compound	symmetry	system	theory	remark	result	experiment
ordered Ta₀.₅Nb₀.₅W	No. 12	ordered C2/m structure with 67% unlike-atom pairs	SCAN	doubtful: it includes the strain energy of another functional's geometry	formation energy 0.0 eV/atom	-
Sr₃Hf₂ZrO₉	No. 123	-	optB88-vdW	-	theoretical electronic band gap 3.5 eV	-
IrCu₃	No. 139	using the NiCu₃ cell parameters	GGA-PBEsol	-	theoretical electronic band gap 0.0 eV	-
tetragonal copper(I) iodide	-	ε_[110] = -2%, uniaxial	PET-OMAD-S+D3(BJ) (machine-learned potential)	-	energy relative to the unstrained structure 0.574 meV atom⁻¹; uniaxial tensile stress (negative in compression) -0.401 GPa	-
TiNb₂N₃	No. 139	-	GGA-PBEsol	-	atomic volume 10 Å^3/atom	-
ordered Ru₂Ge₀.₅Si₀.₅	No. 187	-	GGA-PBE	-	total magnetic moment per atom 0.3 μ_B/atom	-
Cd2AsI	P3m1	+1.5% shear strain between [0001] and [1-100]	PBE+D3(BJ)	without LO-TO splitting	highest optical phonon frequency at Γ 207 cm-1	-
Ge₅HfN₈	No. 82	-	GGA-PBEsol	doubtful	orientationally averaged effective hole mass (harmonic average) 1.005 m_0	-
PdNi	No. 164	-	r²SCAN	-	density of states within about 0.2 eV of the Fermi energy 1.624 states/eV per atom; average electron speed at the Fermi level 2.319 10⁵ m/s; spin polarization around the Fermi energy -79.67 %; largest atomic spin magnetic moment 0.894 Bohr magnetons	-
Fe₂Co₇Pt	No. 156	-	r²SCAN	-	theoretical electronic band gap 0.0 eV	-
PtTe2	P-3m1	+3% uniaxial strain along [0001], other dimensions held	r²SCAN+D3(BJ)	-	average nearest-neighbour interatomic distance 2.703 Å; shortest center-to-vertex distance in the Pt coordination polyhedron 2.703 Å; maximum distance from Pt to its first-shell neighbors 2.703 Å	-
ordered AlSe₀.₅S₀.₅	No. 187	ordered P6̄m2 structure with 0% unlike-atom pairs	PET-MAD-S 1.6+D3(BJ) (machine-learned potential)	-	formation energy -0.9 eV/atom	-
RuNiGeSi	No. 4	+1% [010] uniaxial strain, lateral dimensions fixed	PET-OMat-S (machine-learned potential)	-	energy relative to the unstrained structure 1.063 meV atom⁻¹; uniaxial tensile stress (negative in compression) 2.559 GPa	-
LaLuCO	No. 160	ε_[0001] = +1.5%, uniaxial	r²SCAN	-	energy relative to the unstrained structure 1.806 meV atom⁻¹; uniaxial tensile stress (negative in compression) 2.622 GPa	-
C15 MgZn₂	No. 227	-	PET-OMAD-S (machine-learned potential)	-	longitudinal wave velocity of the polycrystalline aggregate 4.588 km s⁻¹; transverse elastic wave velocity in the polycrystal 2.539 km s⁻¹; ΘD (elastic) 335.1 K	-
ordered Sn₀.₅Ge₀.₅S	No. 31	+1.8% [001]/[100] shear strain	LDA	doubtful	average electron effective mass 0.30 m_0	-
ordered ReS₁.₅Se₀.₅	No. 156	-	rev-vdW-DF2	-	atomic volume 18 Å^3/atom	-
WZ indium phosphide	-	-1% biaxial strain parallel to (0001)	PBE+D3(BJ)	-	atomic volume 26 Å^3/atom	unstrained InP (F-43m): volume = 25.27 Å³/atom (diffraction)
CsCl-type CaTl	No. 221	+2.25% [001]/[110] shear strain	r²SCAN	without LO-TO splitting	highest optical phonon frequency at Γ 138 cm-1	-
Mg3Cd3SeTe5	P3m1	+2.4% biaxial strain in the (10-10) plane	PBE0@PBE	-	theoretical smallest valence-to-conduction band gap at the same k-point 1.911 eV	-
BiGaO₃	No. 194	-	RPBE	-	orientationally averaged effective hole mass (harmonic average) 1.292 m_0	-
Sr₂PbTi₃O₉	No. 123	+1% biaxial strain parallel to (001)	mBJ	-	theoretical smallest valence-to-conduction band gap at the same k-point 2.924 eV	-
Mg₃SSe₂	No. 119	-	PBE0@PBE	-	theoretical smallest valence-to-conduction band gap at the same k-point 4.433 eV	-
L12 YPd₃	No. 221	-	GGA-PBEsol	-	density of states within about 0.2 eV of the Fermi energy 0.534 states/eV per atom; average electron speed at the Fermi level 4.206 10⁵ m/s; Hill-averaged shear modulus GH 64.11 GPa; Hill Young's modulus EH 167.9 GPa; elastic constant C11 208.1 GPa; elastic constant C12 116.7 GPa	-
CsMnSb	No. 129	-	PBE+U	-	largest atomic spin magnetic moment 4.515 Bohr magnetons	ordered moment = 4.31 μB (for Mn, at 10 K, by neutron diffraction)
Ni₄Pt₂Si₃	No. 38	ε_[010] = +1%, uniaxial	GGA-PBEsol	-	density of states within about 0.2 eV of the Fermi energy 0.249 states/eV per atom	-
ordered BaHf₀.₅Zr₀.₅O₃	No. 123	at 6 gigapascals	GGA-PBEsol	-	average electron effective mass 0.47 m_0	-
WGeSi₂O₈	No. 47	-	SCAN	-	theoretical electronic band gap 0.0 eV	-
NaCl-type titanium monosulfide	-	-	GFN1-xTB (tight binding)	-	atomic volume 17 Å^3/atom	TiS (R-3m): volume = 14.86 Å³/atom (diffraction)
WVSi₂	No. 25	+2.4% biaxial strain parallel to (010)	PW91	-	density of states within about 0.2 eV of the Fermi energy 0.622 states/eV per atom; average electron speed at the Fermi level 3.460 10⁵ m/s	-
germanium diselenide	No. 122	+4.5% [001] uniaxial strain, lateral dimensions fixed	PET-OMat-S (machine-learned potential)	-	lowest zone-centre optic mode frequency (negative when imaginary) 45.33 cm-1	-
lanthanum scandate	No. 156	-	WC	-	theoretical smallest valence-to-conduction band gap at the same k-point 3.594 eV	LaScO3 (Pnma): band gap = 6.0 eV (onset of optical conductivity)